Computed values

- tetragonal Mg₂InBi [P4/mmm], P substitutional on Bi, substituted fraction x = 1/8: r²SCAN lattice constant a 4.845 Å, lattice constant c 4.158 Å, mean distance from the doped site to its 12 nearest neighbours 3.114 Å, change in volume per atom -2.052 %
- CrIr3 [Pm-3m], Ni substituting for Ir, 4.17% Ni: GGA-PBEsol lattice constant a 3.768 Å, mean distance from the doped site to its 12 nearest neighbours 2.649 Å, change in volume per atom -0.660 %
- L12 Pt₃Al, In substitutional on Pt, substituted fraction x = 1/24: r²SCAN lattice constant a 3.904 Å, mean distance from the doped site to its 12 nearest neighbours 2.801 Å, change in volume per atom 1.086 %
- Ti3PtSe6 [R-3]: r²SCAN lattice constant a 6.205 Å, lattice constant c 18.34 Å
- rhombohedral In₃Bi₃Se₈ [R-3m]: r²SCAN lattice constant a 8.511 Å, lattice constant c 20.45 Å, density 6.225 g/cm³, mean distance to the nearest neighbour 2.767 Å, mean distance from Se to its 4 nearest neighbours 2.873 Å
- MnSb2O6 [P-31m]: r²SCAN lattice constant a 5.216 Å, lattice constant c 4.639 Å, density 5.992 g/cm³, mean distance to the nearest neighbour 2.022 Å, shortest distance between two atoms 1.994 Å [experimental value: a = 5.207, c = 4.663 Å (298 K, diffraction)]
- trigonal Ti₈C₃P₂N₃ [P-3m1], As substitutional on P, dopant: As, 25%: r²SCAN lattice constant a 3.098 Å, lattice constant c 21.39 Å, mean distance from the doped site to its 6 nearest neighbours 2.598 Å, change in volume per atom 0.738 %
- tetragonal CuPN₂ [I-42d], Rh substitutional on P, dopant: Rh, 10%: HSE06 lattice constant a 4.491 Å, lattice constant c 7.800 Å, mean distance from the doped site to its 4 nearest neighbours 1.914 Å, change in volume per atom 2.386 %
- trigonal Sr₆Ca₁₁LuAs₁₂ [P31m]: r²SCAN lattice constant a 8.289 Å, lattice constant c 15.29 Å
- zincblende HgTe, I substitutional on Te, substituted fraction x = 1/16: r²SCAN lattice constant a 6.620 Å, mean distance from the doped site to its 4 nearest neighbours 3.197 Å, change in volume per atom 2.160 %
- CdZn2P2 [C2/m]: r²SCAN lattice constant a 6.857 Å, lattice constant b 3.962 Å, lattice constant c 6.696 Å, density 5.570 g/cm³, mean distance to the nearest neighbour 2.501 Å, mean distance from Cd to its 6 nearest neighbours 2.845 Å
- tetragonal TiMo₅Ir₂ [P-4m2]: r²SCAN lattice constant a 4.981 Å, lattice constant c 4.954 Å
- monoclinic InAl₃P₃Sb [Cm]: r²SCAN lattice constant a 7.038 Å, lattice constant b 4.065 Å, lattice constant c 13.54 Å, density 3.573 g/cm³, mean distance to the nearest neighbour 2.430 Å, mean distance from Al to its 4 nearest neighbours 2.484 Å
- orthorhombic FeAs₂O [Pmc2₁]: r2SCAN+rVV10 lattice constant a 3.502 Å, lattice constant b 7.402 Å, lattice constant c 5.888 Å
- Cr3Si-type Nb₃Pt, Ga substitutional on Nb, substituted fraction x = 1/24: r²SCAN lattice constant a 5.163 Å, mean distance from the doped site to its 14 nearest neighbours 2.996 Å, change in volume per atom -0.448 %
- cubic Li₃TaO₄ [I-43m]: r²SCAN lattice constant a 8.405 Å
- tetragonal BaCrS₂ [P4/nmm]: r²SCAN lattice constant a 4.601 Å, lattice constant c 9.171 Å
- monoclinic La₄InGe [P2₁/m]: r²SCAN lattice constant a 6.016 Å, lattice constant b 7.128 Å, lattice constant c 9.053 Å
- Heusler TiCo₂Al, Pt substitutional on Ti, substituted fraction x = 1/8: r²SCAN lattice constant a 5.807 Å, mean distance from the doped site to its 8 nearest neighbours 2.533 Å, change in volume per atom 0.443 %
- triclinic Pt₅Cu₄ [P1], Zn substitutional on Cu (site 1 of 4), substituted fraction x = 1/16: r²SCAN lattice constant a 4.675 Å, lattice constant b 4.675 Å, lattice constant c 6.003 Å, mean distance from the doped site to its 12 nearest neighbours 2.686 Å, change in volume per atom 0.339 %
- L21 TaCo₂Al, Si substitutional on Al, substituted fraction x = 1/8: GGA-PBEsol lattice constant a 5.879 Å, mean distance from the doped site to its 8 nearest neighbours 2.508 Å, change in volume per atom -0.460 %
- MgCdSTe [Pmm2]: HSE06 lattice constant a 4.350 Å, lattice constant b 4.369 Å, lattice constant c 6.079 Å
- Ga5PAs3Sb [Cm]: HSE06 lattice constant a 13.42 Å, lattice constant b 4.052 Å, lattice constant c 9.926 Å, density 5.133 g/cm³, mean distance to the nearest neighbour 2.443 Å, β of the conventional cell 119.5 °
- monoclinic CaLaPdCu [Pm]: r²SCAN lattice constant a 4.049 Å, lattice constant b 4.405 Å, lattice constant c 5.857 Å, density 5.910 g/cm³, mean distance to the nearest neighbour 2.888 Å, mean distance from Cu to its 9 nearest neighbours 3.008 Å